Computed values

* Ba$_{3}$MgNb$_{2}$O$_{9}$ (space group #164), at 5 GPa: GLLB-SC hole mass (harmonic mean over directions) 1.492 m_e
* Ge$_{3}$Si$_{11}$ (space group #160), +1% uniaxial strain along [0001], other dimensions held: GFN1-xTB (tight binding) hole mass (harmonic mean over directions) 0.235 m_e, energy relative to the unstrained cell 1.059 meV/atom, uniaxial stress, positive in tension 1.495 GPa
* 3R-MoSe2 (space group R3m), +1.5% biaxial strain in the (0001) plane: PBE+D3(BJ) hole mass (harmonic mean over directions) 0.782 m_e, energy relative to the unstrained cell 5.637 meV/atom, mean in-plane stress, positive in tension 3.108 GPa; vs measured: MoSe2 (P63/mmc): hole mass 0.6 m_e (monolayer, 80 K, micro-ARPES)
* LiBiV$_{2}$O$_{7}$ (space group #5), +1.6% uniaxial strain along [001]: GGA-PBEsol hole mass (harmonic mean over directions) 1.344 m_e, energy relative to the unstrained cell 0.744 meV/atom, uniaxial stress, positive in tension 1.214 GPa